K2PtCl6-type Rb2MnCl6: calculated and measured properties

Volume
- calculated, GGA-PBE: 28.96 Å³/atom
- expt.: 26.45 Å³/atom (diffraction)